Mo3Se8Ta (space group Imm2, No. 44), ε_biax = +0.5% in the (010) plane
functional: PBE+D3(BJ)
remark: doubtful
DOS within ~0.4 eV of EF: 0.267 states/eV per atom

Mo3NbS7Se (space group Pm, No. 6), ε_biax = -1.5% in the (001) plane
functional: r2SCAN+rVV10
DOS within ~0.4 eV of EF: 0.284 states/eV per atom

GeNi3Si2 (space group Pm, No. 6), under uniaxial strain of +2% in the [001] direction, other dimensions fixed
functional: DFT-r2SCAN
DOS within ~0.4 eV of EF: 0.302 states/eV per atom
strain energy: 4.224 meV atom⁻¹
uniaxial normal stress (compression negative): 5.462 GPa

L10 CoPt, ferromagnetic
functional: DFT-PBE
DOS within ~0.4 eV of EF: 1.194 states/eV per atom
spin polarization ratio near the Fermi energy: -60.51 %
maximum spin magnetic moment on a single atom: 1.905 μB
expt.: CoPt (P4/mmm): ordered moment = 1.7 μB (for Co, on a powder)

O4TiW (space group Pc, No. 7)
functional: DFT-PBEsol
DOS within ~0.4 eV of EF: 0.492 states/eV per atom

S2SnZn (space group P4mm, No. 99), P = 2 GPa
functional: vdW-DF
remark: doubtful
DOS within ~0.4 eV of EF: 0.184 states/eV per atom

AuAg2Cu2In7 (space group P2), -3% biaxial strain in the (001) plane, other dimensions held
functional: WC
DOS within ~0.4 eV of EF: 0.352 states/eV per atom

O8Ru3W (space group C2/m, No. 12)
functional: DFT-PBEsol
DOS within ~0.4 eV of EF: 0.554 states/eV per atom

Ta2CuNiAl8 (space group P4/mmm)
functional: DFT-PBE
DOS within ~0.4 eV of EF: 0.486 states/eV per atom

ClNPt2 (space group P4_2, No. 77)
functional: DFT-r2SCAN
DOS within ~0.4 eV of EF: 0.572 states/eV per atom

CoNi4Si10 (space group R-3m), -0.75% uniaxial strain along [0001]
functional: DFT-PBE
DOS within ~0.4 eV of EF: 0.237 states/eV per atom
strain energy: 0.539 meV atom⁻¹
uniaxial normal stress (compression negative): -1.768 GPa

NbSe4Ti (space group Pmn2_1, No. 31)
functional: DFT-r2SCAN
remark: doubtful
DOS within ~0.4 eV of EF: 0.503 states/eV per atom

LiO4V2 spinel, under uniaxial strain of -3% in the [001] direction
functional: SCAN
DOS within ~0.4 eV of EF: 0.290 states/eV per atom
spin polarization ratio near the Fermi energy: 91.34 %
maximum spin magnetic moment on a single atom: 1.405 μB

Co6Ge6Ti (space group P6/mmm, No. 191)
functional: DFT-PBEsol
DOS within ~0.4 eV of EF: 0.776 states/eV per atom

HfNb3O8 (space group Immm, No. 71), P = 12 GPa
functional: PW91
DOS within ~0.4 eV of EF: 0.465 states/eV per atom

InAg3O2 (space group Cmme), at 4 GPa
functional: r2SCAN+D3(BJ)
DOS within ~0.4 eV of EF: 0.154 states/eV per atom

Ge3Si5Sn4 (space group Cm, No. 8), ε_biax = +2% in the (010) plane
functional: AM05
DOS within ~0.4 eV of EF: 0.076 states/eV per atom
strain energy: 8.156 meV atom⁻¹
mean in-plane stress (negative in compression): 2.271 GPa

TiNbVN3 (space group P-6m2), P-6m2 order with 14% unlike pairs
functional: DFT-PBE
DOS within ~0.4 eV of EF: 0.465 states/eV per atom
energy difference ΔE with respect to the P3m1 ordered configuration: 1.388 meV atom⁻¹

NbTi3O8 (space group P2/m)
functional: r2SCAN+rVV10
remark: doubtful
DOS within ~0.4 eV of EF: 0.309 states/eV per atom

Hf3V2Al3 (space group P63/mcm)
functional: DFT-PBEsol
DOS within ~0.4 eV of EF: 0.895 states/eV per atom

Mo2N3W (space group C2/m, No. 12), ε_biax = +1% in the (001) plane
functional: DFT-PBEsol
DOS within ~0.4 eV of EF: 0.456 states/eV per atom
strain energy: 4.151 meV atom⁻¹
mean in-plane stress (negative in compression): 6.935 GPa

Co3RuSi8 (space group C2/m, No. 12), P = 3 GPa
functional: AM05
DOS within ~0.4 eV of EF: 0.395 states/eV per atom

TiNiCo2Si2 (space group P21/c)
functional: DFT (LDA)
DOS within ~0.4 eV of EF: 0.755 states/eV per atom

Mo2ReSe8W (space group Pmm2, No. 25), ε_biax = -1% in the (010) plane
functional: optB88-vdW
DOS within ~0.4 eV of EF: 0.226 states/eV per atom
strain energy: 2.165 meV atom⁻¹
mean in-plane stress (negative in compression): -1.775 GPa